Computed values

formula, symmetry, case, lab value, method, remark, result
AuO2, R-3m, -, -, DFT (LDA), -, DOS near EF (about ±0.2 eV) 0.792 states/eV per atom; average electron speed at the Fermi level 2.281 10⁵ m/s
Cu9GdIn2, P4/mbm, -, -, PBE+U, -, magnetic moment 0.00 μB/atom
Bi2GeS2Te2, I-4m2, at 8 GPa, -, DFT-PBE, -, atomic volume 25.1 Å³ per atom
ThCr2Si2-type As2BaRu2, -, -, "a = 4.152, c = 12.25 Å (ThCr2Si2-type tetragonal, 300 K, powder XRD)", DFT-PBE, -, a 4.195 Å; c lattice constant 12.33 Å; D_calc 7.489 g/cm3; average nearest-neighbor distance 2.648 Å; minimum first-shell distance around Ba 3.491 Å; distance from barium to the furthest atom in its first coordination sphere 4.324 Å
MoSnSi, P3212, -3% biaxial strain in the (0001) plane, -, DFT-PBEsol, -, lowest ω_opt(Γ) (< 0 if imaginary) 101.8 1/cm
AlN2Y, R3m, -, -, DFT-PBEsol, -, electron band mass 0.25 mₑ
InO6Sr2Ta, C2/m, -, -, DFT (LDA), doubtful: it includes the strain energy of another functional's geometry, relative energy vs. the P4/mmm polymorph -101.5 meV per atom
Al2Ga2PAs3, R3m, -, -, DFT (LDA), -, atomic volume 21.7 Å³ per atom
Cu2InO4Sc, P-3m1, -, -, DFT-PBEsol, -, a 3.256 Å; c lattice constant 11.44 Å; D_calc 5.546 g/cm3; average nearest-neighbor distance 1.900 Å
O8Si3W, C2, -, -, DFT-PBEsol, -, a 7.877 Å; length of lattice vector b 6.241 Å; c lattice constant 7.960 Å; D_calc 3.363 g/cm3; average nearest-neighbor distance 1.652 Å; interaxial angle β in the conventional cell 91.53 °
C2VZr, C2/m, -1.6% uniaxial strain along [100], -, DFT-PBE, -, DOS near EF (about ±0.2 eV) 0.453 states/eV per atom; E_strain 2.946 meV per atom; longitudinal stress in uniaxial tension (+) or compression (−) -5.271 GPa
AlCu2InO4, P-3m1, -1% uniaxial strain along [0001], -, DFT-PBE, -, E_strain 1.311 meV per atom; longitudinal stress in uniaxial tension (+) or compression (−) -3.359 GPa